DFT results

We ran LDA on V₆OsCo (Pm3̄) and found that its calculated E_gap is 0.0 eV.

When NbS (P6̄m2) is calculated with optB88-vdW, the calculated E_gap is 0.0 eV.

When SbS (P3̄m1) is calculated with PBEsol+D3 (remark: doubtful: it relaxed to a cell whose proportions differ from the given one's by over 8%), the calculated E_gap is 0.0 eV.

When ZrSi3S8 (P-3m1) is calculated with HISS, the calculated E_gap is 1.5 eV.

We ran rev-vdW-DF2 on VSeS (Pm) and found that its calculated E_gap is 0.0 eV.

We ran HSE06+D3(BJ) on C₁₂H₄P₂Se₂ (P1̄) and found that its calculated E_gap is 1.2 eV.

When In2BiAs (P-4m2) (on the lattice of In2BiSb) is calculated with HSE06, the calculated E_gap is 0.0 eV.

When Al₆Te₂Se₃S (P3m1) (biaxially strained by +2% in the (0001) plane) is calculated with HSE06+D3, the calculated E_gap is 1.7 eV.

We ran r²SCAN0 on ZnMgSe2 (Pmc21) and found that its calculated E_gap is 4.0 eV.

We ran HSE06 on LaAlF₆ (Fm3̄m) (ε_[110] = +1%, uniaxial) and found that its calculated E_gap is 9.3 eV.

We ran PBEsol+DMFT on BaMn₃O₄ (Cmmm) and found that its calculated E_gap is 0.7 eV.

We ran HSE06+D3(BJ) on HfSnS₄ (P3̄m1) (fixed HfTiS₄ cell) and found that its calculated E_gap is 1.5 eV.

When TiWCSi (R3m) (+2.4% biaxial strain in the (0001) plane) is calculated with N12-SX, the calculated E_gap is 0.0 eV.

We ran HSE06 on InGa₃P₃Sb (P3m1) and found that its calculated E_gap is 0.2 eV.

When RhPt₂Cu₄Ni (I4/mmm) is calculated with HSE06, the calculated E_gap is 0.0 eV.

We ran r2SCAN on Ba₂TiSnO₆ (Fm3̄m) and found that its calculated E_gap is 3.4 eV.

We ran HSE06 on RhCu₇ (Fm3̄m) (+2% (001) biaxial strain, out-of-plane dimension fixed) and found that its calculated E_gap is 0.0 eV.

We ran PBEsol on Ag3PS4 (Pmn21) and found that its calculated E_gap is 1.0 eV. In experiments on it, the optical gap is 2.43 eV (at room temperature, by diffuse reflectance).

When Mg₄BiSe₂Cl (I4/mmm) is calculated with DD-RSH-CAM, the calculated E_gap is 1.4 eV.

We ran PBEsol on delafossite ScCuO2 (R-3m) (+3% biaxial strain in the (11-20) plane) and found that its calculated E_gap is 2.1 eV. Experiment gives unstrained ScCuO2 (3-layer polytype, R-3m) an optical gap of 3.88 eV (powder, UV-vis absorption spectra).

When Sc2GaF9 (P-3m1) (-3.6% uniaxial strain along [0001]) is calculated with HSE06, the calculated E_gap is 9.0 eV.

When ScIn₆GaN₈ (P3m1) is calculated with HSE06, the calculated E_gap is 1.2 eV.

When Na₂Ba₂UO₂S₄ (P1̄) (ε_[001] = +1.2%, uniaxial) is calculated with HSE06, the calculated E_gap is 2.7 eV.

We ran HSE06 on PtZn2Cu4 (R3m) (on the lattice of NiZn2Cu4) and found that its calculated E_gap is 0.0 eV.

When rocksalt LaS (Fm3̄m) (fixed ThS cell) is calculated with r²SCAN+rVV10, the calculated E_gap is 0.0 eV. Experiment gives unstrained LaS (Fm-3m) a band gap of 0 eV (a metal, no gap).

When C4H10F4GeS2 (P21/c) (at 1.5 GPa) is calculated with GW (G0W0 from r²SCAN), the calculated E_gap is 7.7 eV.

We ran HSE06 on Cd₃SbBr₃ (Pm3̄m) (biaxially strained by -2.4% in the (111) plane) and found that its calculated E_gap is 0.0 eV.

We ran sX-LDA on Ba₄AgAuO₆ (Cmcm) and found that its calculated E_gap is 2.8 eV.

When HgZn3S2Se2 (R3m) (+1% biaxial strain in the (0001) plane) is calculated with HSE06, the calculated E_gap is 1.2 eV.

We ran r2SCAN on Lu₃NiAl₃Ge₂ (P6̄2m) (fixed Y₃NiAl₃Ge₂ cell) and found that its calculated E_gap is 0.0 eV.

When chalcopyrite MgSiP₂ (ε_[100] = +1%, uniaxial) is calculated with HSE06, the calculated E_gap is 2.0 eV. Experimentally, unstrained MgSiP2 (chalcopyrite, I-42d) has a band gap of 2.34 eV (UV-vis-NIR transmittance).

We ran PBEsol+D3 on InAl3As3Bi (Amm2) (remark: doubtful: the gap is so narrow that the bands may be crossed or inverted) and found that its calculated E_gap is 0.0 eV.